CuPt-type In$_{0.5}$Ga$_{0.5}$P, +1.5% equibiaxial strain in (0001), other strain components zero by HSE06@PBE => computed lowest direct band-gap energy E$_{dir}$ 1.052 eV; vs experiment: unstrained In0.5Ga0.5P (CuPt-ordered, R3m): band gap = 1.85 eV (298 K, ordered alloy, smallest gap observed)
Li$_3$NbS$_4$ (space group P$\bar{4}$3m, cubic) by r2SCAN => cell volume per atom 28 Å^3/atom
MoN$_2$Nb (space group P$\bar{6}$m2, hexagonal), 7.5 GPa by PBEsol => relative change in volume ΔV/V$_0$ -2.010 %
C$_2$HfN$_3$Nb$_4$ (space group R3m, rhombohedral), (0001)-plane biaxial strain: -0.8% by PBEsol => unit-cell edge length a 3.108 Å, c 38.78 Å, ρ$_{calc}$ 9.464 g/cm³, ⟨d$_{NN}$⟩ 2.193 Å, smallest first-neighbour distance of nitrogen 2.179 Å, longest N–X distance (X = first-shell neighbor) 2.251 Å
As$_7$B$_6$In (space group Fmm2, orthorhombic) by GFN1-xTB (tight binding) (remark: without LO-TO splitting) => highest-frequency Γ mode without LO–TO splitting 850 1/cm
Ba2F2ClI (space group P4mm) by PBEsol => computed lowest direct band-gap energy E$_{dir}$ 4.333 eV
HfO$_4$Sn (space group P$\bar{4}$2$_1$m, tetragonal), ε = +3% along [110], all other strain components zero by r2SCAN => ⟨d$_{NN}$⟩ 2.082 Å, smallest first-neighbour distance of oxygen 2.065 Å, longest O–X distance (X = first-shell neighbor) 2.130 Å
P$_2$ScTa (space group P6$_3$/mmc, hexagonal) by PBE => density of electronic states g(E) within roughly 0.2 eV on either side of the Fermi level 0.129 states/eV per atom
InLa$_2$Ru$_6$Si$_3$ (space group Pmm2, orthorhombic), +1.5% axial strain in the [001] direction by MACE-MPA-0 (machine-learned potential) (remark: doubtful: it relaxed to a cell whose proportions differ from the given one's by over 8%) => energy difference ΔE with respect to the unstrained lattice 0.584 meV atom⁻¹, axial stress under uniaxial loading (tensile positive) 0.708 GPa
AlIn$_2$PSb$_2$ (space group P3m1, trigonal) by PBEsol+D3(BJ) => cell volume per atom 29 Å^3/atom
skutterudite As$_{12}$Fe$_4$La by PBE => cell volume per atom 17 Å^3/atom
RuFe5Pt2 (space group Cmmm) by WC => magnetic moment per atom 1.6 μB/atom
HfVMoC2 (space group R3m) by PBE => cell volume per atom 12 Å^3/atom
STO (space group Amm2, orthorhombic) by PBE (remark: without LO-TO splitting) => highest-frequency Γ mode without LO–TO splitting 543 1/cm; vs experiment: SrTiO3 (cubic perovskite, Pm-3m): highest zone-centre phonon = 546 cm⁻¹ (earlier experimental reports)
WNbSi2 (space group Immm) by PBEsol => enthalpy of formation -0.1 eV atom⁻¹
BiCl$_{12}$Cs$_4$Ta (space group R$\bar{3}$m, rhombohedral), (0001)-plane biaxial strain: +1% by WC (remark: doubtful) => m$_e$* 4.46 m_e